Computed values

sodium disilicate [Ccc2], +1% biaxial strain in the (001) plane
functional: r2SCAN
electron band mass: 0.52 mₑ

InScO3 [C2/m], on the lattice of GaInO3
functional: optB86b-vdW
electron band mass: 0.45 mₑ

cesium hexachlororhenate [Fm-3m]
functional: r2SCAN
electron band mass: 1.86 mₑ

TiGeSi2O8 [Imm2], on the lattice of SnGeSi2O8
functional: MS2
electron band mass: 1.39 mₑ

alpha-Sr3P2O8 [R-3m], -1% uniaxial strain along [11-20]
functional: PBEsol
electron band mass: 0.44 mₑ

1T-HfSe2 [P-3m1]
functional: r²SCAN+rVV10
electron band mass: 0.49 mₑ

AlB5P6 [Cm], +0.8% uniaxial strain along [100]
functional: PBE
remark: doubtful
electron band mass: 0.32 mₑ

Al3InP4 [P-43m]
functional: PBE
electron band mass: 0.44 mₑ

Al2InSc2N5 [R-3m]
functional: PBE
electron band mass: 0.42 mₑ

Hf2SrBaO6 [P4/mmm], +0.8% biaxial strain in the (110) plane
functional: PBEsol
electron band mass: 0.46 mₑ

HfSSe [C2/m]
functional: RPBE
remark: doubtful
electron band mass: 0.44 mₑ

ScPb2TaO6 [C2/m]
functional: mBJ
electron band mass: 0.38 mₑ

Ge3TiO8 [P2/m], on the lattice of Ge3HfO8
functional: r2SCAN
electron band mass: 0.43 mₑ

Sr2GeTiO6 [P-3m1]
functional: BLYP
remark: doubtful
electron band mass: 2.00 mₑ

rhombohedral perovskite caesium germanium chloride
functional: PBE+D3
electron band mass: 0.31 mₑ

cubic magnesium germanide, at 3 GPa
functional: r2SCAN
electron band mass: 0.24 mₑ
expt.: Mg2Ge (Fm-3m) at ambient pressure: electron mass 0.18 m_e (quoted in a review)

cubic stannic oxide [Pa-3], at 4 GPa
functional: PBEsol+D3
electron band mass: 0.11 mₑ
expt.: SnO2 (P42/mnm) at ambient pressure: electron mass 0.3 m_e (density-of-states)

AlGaInAs3 [Cm], +1% uniaxial strain along [001], other dimensions held
functional: PBEsol
electron band mass: 0.03 mₑ

Si3Ge3N8 [R3], +4.5% uniaxial strain along [0001], other dimensions held
functional: PBE+D3(BJ)
electron band mass: 0.30 mₑ

TiZrMg2O6 [Amm2]
functional: rSCAN
electron band mass: 0.52 mₑ

Sc3GaCdZnO8 [R3m], on the lattice of ZnCdGaAl3O8
functional: AM05
electron band mass: 0.39 mₑ

perovskite potassium tantalum oxide, +1.6% biaxial strain in the (111) plane
functional: revPBE
remark: doubtful: the result may have an error that comes from the set-up or the analysis
electron band mass: 0.41 mₑ
expt.: unstrained KTaO3 (perovskite, Pm-3m): electron mass 0.8 m_e (density-of-states, Seebeck coefficient)

titanic chloride [P2/c]
functional: PBE
electron band mass: 4.06 mₑ

ordered GeSe0.5Te0.5, nanosheet, -1% uniaxial strain in its plane, at right angles to a shortest lattice vector
functional: LDA+SOC
remark: doubtful
electron band mass: 0.17 mₑ